Simulation summary

Formula  Space group  Case  Theory  Remark  Highest Γ-point phonon frequency [cm-1]  experimental value
Tl₃AsSe₃  R3m  ε_biax = +1% in the (10-10) plane  DFT (PBE)  without LO-TO splitting  231  -
B2 IrAl  Pm-3m  -  DFT (r2SCAN)  without LO-TO splitting  297  -
ordered In₀.₈Ga₀.₂Sb₀.₆As₀.₄  Imm2  -  PET-MAD-S 1.6 (machine-learned potential)  without LO-TO splitting  230  -
Fe₂CoNi  P4/mmm  -  PET-OMat-S (machine-learned potential)  without LO-TO splitting  253  -
rock-salt PbTe  Fm-3m  -  DFT (PBEsol)  without LO-TO splitting  45  highest zone-centre phonon 18 cm⁻¹ (rock salt, 5 K, optical spectroscopy)
HgZnSeTe  R3m  -  DFT (PBEsol)  without LO-TO splitting  206  -
NbSe₂  -  2D sheet, +2.4% in-plane biaxial strain  RPBE  without LO-TO splitting  262  -
CsCl-type AuLi  -  -  DFT (r2SCAN)  without LO-TO splitting  326  -
tetragonal BaSnF₄  -  +1% uniaxial strain parallel to [110]  PBE+D3(BJ)  without LO-TO splitting  440  BaSnF4 (P4/nmm): highest zone-centre phonon 467 cm⁻¹ (powder, Raman at ambient pressure)
ordered MgSn₀.₅Si₀.₅P₂  I-4  -  SevenNet-0 (machine-learned potential)  without LO-TO splitting  406  -
In₃AsSb₂  Imm2  +1.5% uniaxial deformation along [100], cell otherwise fixed  DFT (PBE)  without LO-TO splitting  189  -
ordered AlP₀.₅As₀.₂₅Sb₀.₂₅  Pmm2  -  PBE+D3  without LO-TO splitting  400  -